Formula & Space group & System & Method & Remark & Result & measured \\
\hline
PtS & P42/mmc & -0.75% biaxial strain in the (001) plane & PET-MAD-S 1.6 (machine-learned potential) & - & cell volume per atom 18.5 Å³ per atom & unstrained PtS (P42/mmc): volume = 18.36 Å³/atom (diffraction) \\
MoO3 & - & sheet & DFT-PBEsol & - & hole conductivity effective mass (directional harmonic mean) 1.183 m_e & - \\
Sr₂TiSnO₆ & #225 & +3% uniaxial strain along [110] & DFT-PBE & doubtful & average electron effective mass 2.12 m_e & - \\
W₃GeSi₅ & #8 & +3% uniaxial strain along [010] & DFT (LDA) & - & energy relative to the unstrained structure 16.49 meV per atom; stress along the uniaxial loading direction (positive for tension) 12.72 GPa & - \\
V₁₁FeB₈ & #10 & - & DFT-PBE & - & largest atomic spin magnetic moment 1.480 μ_B & - \\
ordered Al₀.₅In₀.₅N & #166 & - & DFT-PBE & doubtful & hole conductivity effective mass (directional harmonic mean) 0.652 m_e & - \\
ScInAlN₃ & #156 & P3m1 order with 25% unlike pairs & DFT-r2SCAN & - & average electron effective mass 0.68 m_e & - \\
ordered GaP₀.₈₇₅As₀.₁₂₅ & #216 & +1.5% biaxial strain in the (111) plane & PET-OMat-S (machine-learned potential) & - & cell volume per atom 21.7 Å³ per atom & - \\
SrCaSi & Pnma & +2% biaxial strain in the (001) plane & DFT-PBEsol & - & hole conductivity effective mass (directional harmonic mean) 0.452 m_e; energy relative to the unstrained structure 4.344 meV per atom; average in-plane stress (tensile positive) 1.180 GPa & - \\
KNaFeF₄ & #107 & at 6 GPa & DFT-PBEsol & - & cell volume per atom 13.4 Å³ per atom & - \\
CoFe & #65 & - & DFT-PBEsol & - & cell volume per atom 11.0 Å³ per atom & CoFe (Pm-3m): volume = 11.66 Å³/atom (diffraction) \\
LiGaAs₂O₇ & #5 & - & DFT-HSE06 & - & calculated minimum direct energy gap 4.779 eV & - \\
B1 YN & - & - & LAK & - & K0 167 GPa & - \\
alpha-Sn & #227 & at 6 GPa & RPBE & - & N(E) within ~0.2 eV of EF 0.032 states/eV per atom & - \\
Zr6MnTe2 & P-62m & -1.5% biaxial strain in the (10-10) plane & DFT-PBE & - & cell volume per atom 21.1 Å³ per atom & - \\
Sc2Ni2Al & P4/mbm & - & DFT-PBE & - & largest atomic spin magnetic moment 0.000 μ_B & - \\